Calculated properties

Formula  Space group  Case  Theory  Remark  Result  lab value
monoclinic C₂HgN₂S₂  #12  -  r2SCAN+rVV10+SOC  -  volume 19.1 Å³ per atom  volume = 20.12 Å³/atom (diffraction)
orthorhombic K₂Pd₃Te₄  #69  -  sX-LDA  -  theoretical E_g 0.48 eV  -
cubic HfRe  #221  lattice fixed to that of TiRe  r²SCAN  -  DOS within ~0.2 eV of E_F 0.515 states/eV per atom; avg. Fermi velocity v_F 9.338 10⁵ m/s; isotropically averaged Drude plasma energy 9.095 eV; direction-averaged resistivity scaling figure of merit (ρ_0λ) 5.892 10⁻¹⁶ Ω m²  -
tetragonal platinous sulfide  #131  uniaxially strained by -1% along [100]  PBEsol  -  volume 18.2 Å³ per atom  unstrained PtS (P42/mmc): volume = 18.36 Å³/atom (diffraction)
Ag2CuSbS4  I-4  -  r²SCAN  -  lowest ω_opt(Γ) (< 0 if imaginary) 26.49 cm⁻¹; directionally averaged lattice thermal conductivity κ_L at 300 K 0.684 W/(m·K); basal-plane (⊥ c) lattice thermal conductivity at T = 300 K 0.702 W/(m·K); lattice thermal conductivity κ_L along c at 300 K 0.648 W/(m·K); direction-averaged lattice contribution to the thermal conductivity at 300 K with every element isotopically pure 0.685 W/(m·K)  -
orthorhombic Sc₂GaP  #63  -  PBEsol  -  volume 18.8 Å³ per atom  -
tetragonal zircon bismuth vanadium tetraoxide  #141  biaxial ε_∥ = +1.6%, (001) plane  LDA  -  strain energy per atom 4.238 meV/atom; avg. in-plane stress (+ = tension) 2.902 GPa  -
rhombohedral ordered TiPtGe₀.₅Si₀.₅  #160  -  vdW-DF-cx  -  theoretical minimum direct band gap 1.232 eV  -
rhombohedral ordered Na₀.₅Li₀.₅SnBr₃  #146  -  HSE06  -  C13 3.92 GPa; C33 11.11 GPa; C44 4.22 GPa; Poisson's ratio from the Hill-averaged bulk and shear moduli 0.283; longitudinal wave speed c_L in a polycrystal 1.897 km/s; transverse elastic wave velocity in the polycrystal 1.044 km/s  -
orthorhombic ordered HgSe₀.₇₅S₀.₂₅  #38  uniaxially strained by -1.5% along [010]  AM05  -  strain energy per atom 0.672 meV/atom; uniaxial tensile stress (negative in compression) -0.494 GPa  -
tetragonal Ti₃Mn₂Pd  #123  -  r²SCAN  -  lowest ω_opt(Γ) (< 0 if imaginary) 96.16 cm⁻¹  -
tetragonal FeRh₃Al₂  #123  uniaxially strained by +3% along [100]  PBEsol+SOC  -  theoretical E_g 0.00 eV  -
stannite-type Cu₂CdSiTe₄  -  biaxial ε_∥ = +1%, (001) plane  GW (G₀W₀@PBEsol)  -  theoretical E_g 0.84 eV  -
orthorhombic titanium orthosilicate  #30  -  PBEsol  -  harmonic average of the effective mass of holes over crystal directions 1.417 m_e; G_VRH 117.9 GPa; Young's modulus E in the Hill approximation 307.7 GPa; Poisson's ratio from the Hill-averaged bulk and shear moduli 0.305; longitudinal wave speed c_L in a polycrystal 9.805 km/s  -
rhombohedral LuSc₃GaN₅  #160  -  PBEsol  doubtful: the gap is so narrow that the bands may be inverted  harmonic average of the effective mass of holes over crystal directions 0.564 m_e  -
trigonal RaGaO₆I  #149  -  r2SCAN+D4  -  ε_s 9.4  -
Al6P5As  C222  -  PET-MAD-S 1.6 (machine-learned potential)  -  volume 20.9 Å³ per atom  -
hexagonal LiY₂C₃O₉F  #187  -  vdW-DF2  -  volume 11.1 Å³ per atom  -
orthorhombic Hg₂Al  #65  -  r2SCAN+D3(BJ)-ATM  -  volume 21.8 Å³ per atom  -
hexagonal Fe₃Ni  #194  -  LDA  not the ground state  DOS within ~0.2 eV of E_F 1.337 states/eV per atom; spin polarisation near the Fermi level -75.96 %; maximum site-projected spin moment 2.699 μ_B  -
hexagonal Pd₆Ge₂Si  #189  lattice fixed to that of Ni₆Ge₂Si  PBEsol  -  bulk resistivity at room temperature 8.0 uOhm cm  -
Sn3Pt2S8Se2  P3m1  -1% uniaxial strain along [11-20]  rVV10  -  lowest ω_opt(Γ) (< 0 if imaginary) 14.99 cm⁻¹  -
orthorhombic AgAuSn₈  #21  biaxial ε_∥ = +1%, (100) plane  BEEF-vdW  doubtful: it relaxed to a cell whose proportions differ from the given one's by over 8%  theoretical E_g 0.00 eV  -
orthorhombic Ca₂BiInS₅  #36  -  HSE06  without LO-TO splitting  top zone-centre optical mode 379 cm⁻¹  -